Formula & Symmetry & Case & experimental value & Functional & Remark & Result \\
\hline
antifluorite magnesium methanide & - & Te incorporated on the Mg sublattice, 1 of 32 replaced & - & evGW@r2SCAN & - & calculated widest gap in the density of states around E$_F$ 0.746 eV; calculated energy gap between occupied and unoccupied states 0.746 eV \\
InGa4AlP6 & Pmm2 & - & - & hybrid DFT (HSE06) & - & calculated widest gap in the density of states around E$_F$ 2.207 eV; calculated energy gap between occupied and unoccupied states 2.207 eV \\
silver gallium ditelluride (AgGaTe$_2$) & I$\bar{4}$2d, #122 & Li incorporated on the Ag sublattice, 1 of 8 replaced & undoped AgGaTe2 (chalcopyrite, I-42d): band gap 1.35 eV & r2SCANh & - & calculated widest gap in the density of states around E$_F$ 1.412 eV; calculated energy gap between occupied and unoccupied states 1.412 eV \\
Hg$_3$MgSe$_2$Te$_2$ & Cmm2, #35 & S incorporated on the Se sublattice, 1 of 8 replaced & - & evGW0@r2SCAN & - & calculated widest gap in the density of states around E$_F$ 0.473 eV; calculated energy gap between occupied and unoccupied states 0.473 eV \\
Cd$_2$Hg$_2$MgS$_5$ & Imm2, #44 & neutral Cd vacancy (site 2 of 2), 30 atoms/cell & - & GAM & doubtful: the moment doesn't fit the electron count, so bands are partly filled on this k-mesh & calculated widest gap in the density of states around E$_F$ 1.061 eV; calculated energy gap between occupied and unoccupied states 0.000 eV \\
AsIn$_3$Se$_4$Zn & P1, #1 & Hf incorporated on the In sublattice (site 2 of 3), 1 of 12 replaced & - & DFT (PBEsol) & doubtful: the moment doesn't fit the electron count, so bands are partly filled on this k-mesh & calculated widest gap in the density of states around E$_F$ 0.897 eV; calculated energy gap between occupied and unoccupied states 0.000 eV \\
CaPbS$_4$Sr$_2$ & P2/m, #10 & - & - & hybrid DFT (HSE06) & - & calculated widest gap in the density of states around E$_F$ 3.125 eV; calculated energy gap between occupied and unoccupied states 3.125 eV \\
CdHgTe$_5$Zn$_3$ & P1, #1 & neutral interstitial Hg, 30 atoms/cell & - & DFT (r2SCAN) & - & calculated widest gap in the density of states around E$_F$ 0.723 eV; calculated energy gap between occupied and unoccupied states 0.723 eV \\
dicesium carbonate (Cs$_2$CO$_3$) & P2$_1$/c, #14 & neutral Cs vacancy (12-fold site), 24 atoms/cell & - & DD-r2SCANH & - & calculated widest gap in the density of states around E$_F$ 5.217 eV; calculated energy gap between occupied and unoccupied states 1.432 eV; maximum atom-resolved spin moment 0.395 μB \\
CrAuF6 & R-3 & Mn substituting for Cr, 1 in 4 & - & r2SCAN+rVV10 & - & calculated widest gap in the density of states around E$_F$ 0.825 eV; calculated energy gap between occupied and unoccupied states 0.000 eV \\
Ge$_7$Si$_4$Sn & Pm, #6 & neutral H in an interstitial position, 24 atoms/cell & - & DFT (r2SCAN) & - & calculated widest gap in the density of states around E$_F$ 0.350 eV; calculated energy gap between occupied and unoccupied states 0.000 eV \\
Zn2SiO4-V & Imma & Co substituting for Si, 1 in 4 & undoped Zn2SiO4 (willemite, R-3): band gap 5.4 eV & DFT (PBEsol) & - & calculated widest gap in the density of states around E$_F$ 0.569 eV; calculated energy gap between occupied and unoccupied states 0.174 eV \\
chalcopyrite cadmium silicon diarsenide & I$\bar{4}$2d, #122 & Se incorporated on the Si sublattice, 1 of 10 replaced & undoped CdSiAs2 (chalcopyrite, I-42d): band gap 1.55 eV (298 K, direct) & DFT (r2SCAN) & - & calculated widest gap in the density of states around E$_F$ 0.773 eV; calculated energy gap between occupied and unoccupied states 0.773 eV \\
KS$_5$Ta & P2$_1$/c, #14 & neutral S vacancy (site 5 of 10), 56 atoms/cell & - & RS-DDH & - & calculated widest gap in the density of states around E$_F$ 2.253 eV; calculated energy gap between occupied and unoccupied states 2.253 eV \\
titanium trisulphide (TiS$_3$) & P2$_1$/m, #11 & Ir incorporated on the S sublattice (site 2 of 3), 1 of 24 replaced & undoped TiS3 (P21/m): optical gap 1.0 eV (rounded literature value) & HSE06+D3(BJ) & doubtful & calculated widest gap in the density of states around E$_F$ 0.901 eV \\
BK$_2$NaP$_2$ & C2/m, #12 & - & - & hybrid DFT (HSE06) & - & calculated widest gap in the density of states around E$_F$ 2.477 eV; calculated energy gap between occupied and unoccupied states 2.477 eV \\